Calculated properties

Q: What does PET-OMat (a learned potential that was trained on PBE), at its own relaxed structure and not DFT's give for TmAu3 in Pmmn, no. 59?
A: The formation energy is -0.74 eV per atom.

In experiments on ZrSiO4 (I41/amd), the bulk modulus is 227 GPa (zircon, single crystal, linear P-V fit, static compression XRD).
Q: What does SCAN give for zircon-type ZrSiO4?
A: The bulk modulus is 228 GPa.

In experiments on TaSi2 (P6422), the formation enthalpy is -119.3 kJ/mol, or -0.4122 eV/atom (hexagonal).
Task: estimate the optB86b-vdW result for C40 TaSi2 in P6_422, no. 181.
Answer: formation energy -0.46 eV per atom

Experimentally, BaZrS3 (Pnma) has a band gap of 1.92 eV (single crystal, 295 K, band-to-band photoluminescence).
Q: What does HSE06 with spin-orbit coupling give for perovskite BaZrS3 in Pnma (on the r2SCAN+rVV10 structure)?
A: The computed band gap is 1.75 eV.

As measured, Mg2GeSe4 (Pnma) has a band gap of 2.02 eV (orthorhombic, single crystal).
Q: What does r2SCAN0 give for olivine-type Mg2GeSe4?
A: The computed least direct gap is 3.56 eV.

Experiment gives Cu2ZnGeSe4 (I-42m) a = 5.606 Å (reported as stannite, Cu/Zn disorder likely, X-ray diffraction).
Q: What does LAK give for stannite Cu2ZnGeSe4 in I-42m?
A: The lattice constant a is 5.667 Å and the lattice constant c is 11.433 Å.

When Cs2ZnSn3Se8 (P212121) is measured, the band gap is 2.12 eV (orthorhombic).
Task: estimate the r2SCAN+rVV10 with independent particles and HSE06's gap, where absorption reaches 1 per μm result for Cs2ZnSn3Se8 in P212121 (on the r2SCAN+rVV10 structure).
Answer: computed optical gap 2.14 eV

Measurements on LiAlO2 (P41212) find a volume of 10.43 Å³/atom (345 K, diffraction).
Q: What does DFT (PBEsol) give for γ-LiAlO2?
A: The volume is 10.5 Å³ per atom.

Task: estimate the RPBE result for C16 Zr2Ni in I4/mcm.
Answer: spin moment of Ni 0.00 μB

Task: estimate the r2SCAN+rVV10 result for Eu2W3O12 in C2/c, no. 15.
Answer: computed least direct gap 0.71 eV

Task: estimate the HSE06+D3 result for Ba2ZrS4 in I4/mmm.
Answer: computed band gap 1.30 eV

As measured, RuGe (P213) has a band gap of 0.15 eV (B20 cubic, ceramic, electrical resistivity).
Q: What does MS2 give for B20 RuGe in P213?
A: The computed band gap is 0.27 eV.

As measured, TlBr (Pm-3m) has a zone-centre TO phonon of 43 cm⁻¹ (table mostly at 300 K).
Q: What does revTPSS give for B2 TlBr (remark: without LO-TO splitting)?
A: The highest zone-center phonon frequency is 45 cm⁻¹.

Measurements on CdCr2Se4 (Fd-3m) find a = 10.721 Å (spinel).
Task: estimate the HSE06+D3 result for spinel CdCr2Se4 in Fd-3m (remark: D3 may have made this false).
Answer: lattice constant a 10.636 Å

Experimentally, CrTe2 (P-3m1) has a saturation moment per atom of 0.7 μB (magnetisation).
Q: What does revPBE give for 1T-CrTe2 in P-3m1 (remark: in its own antiferromagnetic order)?
A: The net magnetic moment is 0.00 μB per atom.

Measurements on RbBr (Fm-3m) find a shear modulus of 6.46 GPa (NaCl structure, polycrystal, 298 K, Voigt-Reuss-Hill average of single-crystal constants, from single-crystal elastic constants), a Young's modulus of 16.71 GPa (NaCl structure, polycrystal, 298 K, Voigt-Reuss-Hill average of single-crystal constants, from single-crystal elastic constants), a Poisson's ratio of 0.301 (rock salt, single crystal, 300 K, Hill average of measured single-crystal constants, ultrasonic pulse), a C11 of 31.6 GPa (NaCl structure, 298 K, adiabatic) and a C12 of 4.672 GPa (NaCl type, single crystal, 298 K).
Q: What does r2SCANh give for B1 RbBr?
A: The isotropic shear modulus is 7.10 GPa, the isotropic Young's modulus is 18.2 GPa, the isotropic Poisson's ratio is 0.283, the elastic constant C11 is 34.3 GPa, the elastic constant C12 is 3.9 GPa and the elastic constant C13 is 3.9 GPa.

In the lab, SmAlO3 (Pnma) shows a shear modulus of 123 GPa (perovskite, isotropic aggregate value).
Q: What does B3LYP give for orthorhombic SmAlO3?
A: The isotropic shear modulus is 116 GPa, the isotropic Young's modulus is 289 GPa, the isotropic Poisson's ratio is 0.244, the elastic constant C11 is 281 GPa, the elastic constant C12 is 116 GPa and the elastic constant C13 is 105 GPa.

Task: estimate the vdW-DF2 result for corundum-type V2O3 in R-3c (remark: in its own antiferromagnetic order).
Answer: net magnetic moment 0.00 μB per atom

Experiment gives GeS2 (P21/c) a = 6.695, b = 16.037, c = 11.423 Å (monoclinic layered, single crystal, 300 K, single-crystal X-ray diffraction, on the paper's own axes).
Task: estimate the r2SCANh result for high-temperature GeS2.
Answer: lattice constant a 6.775 Å, lattice constant b 16.276 Å, lattice constant c 12.177 Å and cell angle β 90.95 degrees

In experiments on Ca(OH)2 (P-3m1), the highest zone-centre phonon is 3637 cm⁻¹ (portlandite, powder, FTIR).
Q: What does PBEsol, harmonic, on the crystal relaxed again in that give for Ca(OH)2 in P-3m1, no. 164 (remark: without LO-TO splitting)?
A: The highest zone-center phonon frequency is 3660 cm⁻¹.

Measurements on CaMoO4 (I41/a) find a bulk modulus of 83 GPa.
Task: estimate the HSE06+D3 result for scheelite-type CaMoO4.
Answer: bulk modulus 86 GPa

Experimentally, Zr5Si3 (P63/mcm) has a = 7.886 Å (hexagonal).
Q: What does r2SCAN-L give for Mn5Si3-type Zr5Si3 in P63/mcm?
A: The lattice constant a is 7.986 Å and the lattice constant c is 5.572 Å.

Measurements on CsB3O5 (P212121) find a = 6.213, b = 8.521, c = 9.17 Å (diffraction, on the paper's own axes).
Q: What does DFT (PBE) give for CsB3O5 in P2_12_12_1, no. 19?
A: The lattice constant a is 6.056 Å, the lattice constant b is 8.531 Å and the lattice constant c is 10.092 Å.

Measurements on EuZn2P2 (P-3m1) find a = 4.087 Å (trigonal CaAl2Si2-type, experimental lattice parameter from earlier work).
Task: estimate the revPBE+D3 result for EuZn2P2 in P-3m1.
Answer: lattice constant a 3.996 Å and lattice constant c 6.703 Å

Task: estimate the vdW-DF2 result for SrIn2As2 in P63/mmc.
Answer: volume 32.0 Å³ per atom

In experiments on Cu2CdGeS4 (Pmn21), a = 7.692, b = 6.555, c = 6.299 Å (diffraction, on the paper's own axes).
Task: estimate the rVV10 result for wurtzite-stannite Cu2CdGeS4 in Pmn21.
Answer: lattice constant a 7.806 Å, lattice constant b 6.637 Å and lattice constant c 6.388 Å

In experiments on TiO2 (P42/mnm), the formation enthalpy is -945 kJ/mol (rutile, 298.15 K).
Task: estimate the BLYP result for rutile TiO2 in P42/mnm.
Answer: formation energy -3.15 eV per atom

As measured, RbF (Fm-3m) has a = 5.652 Å (fcc, 298 K).
Task: estimate the DFT (r2SCAN) result for rocksalt RbF in Fm-3m, no. 225.
Answer: lattice constant a 5.636 Å

When RhAs3 (Im-3) is measured, the bulk modulus is 130 GPa (skutterudite).
Q: What does PET-MAD, Reuss's bound at 300 K, on a structure that the potential relaxed and DFT didn't give for skutterudite RhAs3?
A: The bulk modulus is 116 GPa.

Q: What does DFT (PBE) give for delafossite CuInO2 in R-3m (remark: the highest polar mode's)?
A: The TO phonon at Γ is 582 cm⁻¹.

In the lab, PbMoO4 (I41/a) shows a formation enthalpy of -1051.9 kJ/mol (wulfenite, 298.15 K).
Task: estimate the DFT (PBEsol) result for wulfenite (PbMoO4) in I4_1/a, no. 88.
Answer: formation energy -1.84 eV per atom

As measured, UB2 (P6/mmm) has a = 3.131, c = 3.987 Å (AlB2 type).
Task: estimate the BLYP result for UB2 in P6/mmm, no. 191.
Answer: lattice constant a 3.124 Å and lattice constant c 4.123 Å